DFT results

compound; space group; system; functional; remark; result; observed
MgCa3LiB3N6; #166; +3.6% biaxial strain in (0001), no Poisson relaxation; r2SCAN meta-GGA; -; computed E_gap 2.42 eV; -
TiZrBa2O6; #225; -; r2SCAN meta-GGA; -; computed E_gap 2.81 eV; TiZrBa2O6 (alloy, Pm-3m): band gap = 3.3 eV (diffuse reflectance)
Ti2GeSi3; #5; -1.5% biaxial strain parallel to (001); DFT (PBEsol); -; "mean density of states in a window of roughly ±0.2 eV centred on EF 0.369 states/eV per atom; energy difference ΔE with respect to the unstrained lattice 7.618 meV per atom; average in-plane stress (σxx + σyy)/2 (tensile > 0) -5.362 GPa"; -
NaCs2I3; #164; -; GW (G₀W₀@PBE); -; computed minimum direct energy gap 5.566 eV; -
MoTiSe4; #187; uniaxial strain ∥ [0001]: +1.5%; r2SCAN meta-GGA; -; mean density of states in a window of roughly ±0.2 eV centred on EF 0.146 states/eV per atom; -
SnSi2O6; C2; -; DFT (PBE); doubtful: it includes the strain energy of another functional's geometry; enthalpy of formation -2.22 eV/atom; -
2H-SiC; P63mc; -0.8% biaxial strain in the (10-10) plane; DFT (PBE); -; computed E_gap 2.27 eV; unstrained SiC (2H, P63mc): band gap = 3.2 eV
In3Ag5Sb4; #25; -; DFT (PBEsol); -; "cell parameter a 4.117 Å; b 4.139 Å; lattice constant c 16.00 Å; ρ 8.347 g/cm³; mean nearest-neighbor separation 2.944 Å"; -
CuBr; -; 2D sheet; r2SCAN meta-GGA; -; E_vac − E_CBM 3.43 eV; -
Nb3W; #123; +1.6% biaxial strain in (100), no Poisson relaxation; DFT (PBEsol); -; "mean density of states in a window of roughly ±0.2 eV centred on EF 1.128 states/eV per atom; energy difference ΔE with respect to the unstrained lattice 11.76 meV per atom; average in-plane stress (σxx + σyy)/2 (tensile > 0) 6.645 GPa"; -
FeSe; -; 2D sheet, ε_biax = -0.8% in plane; DFT (PBEsol); doubtful; computed E_gap 0.00 eV; -
Sn3Si7; #160; -; DFT (PBE); -; mean density of states in a window of roughly ±0.2 eV centred on EF 0.039 states/eV per atom; -
SrMn4AlO7; Cmc21; -; r2SCAN meta-GGA; -; maximum site-projected spin moment 4.460 Bohr magnetons; -
IrLaPb2O6; #148; -; DFT (PBE); doubtful; net spin moment 0.14 μ_B/atom; -
Au2Pb; Fd-3m; +2.4% biaxial strain in the (110) plane; DFT-LDA; -; volume 21.1 A^3/atom; unstrained Au2Pb (Fd-3m): volume = 20.75 Å³/atom (diffraction)
Al3Cu2Rh; #42; at a pressure of 5 GPa; DFT (PBE); -; computed E_gap 0.00 eV; -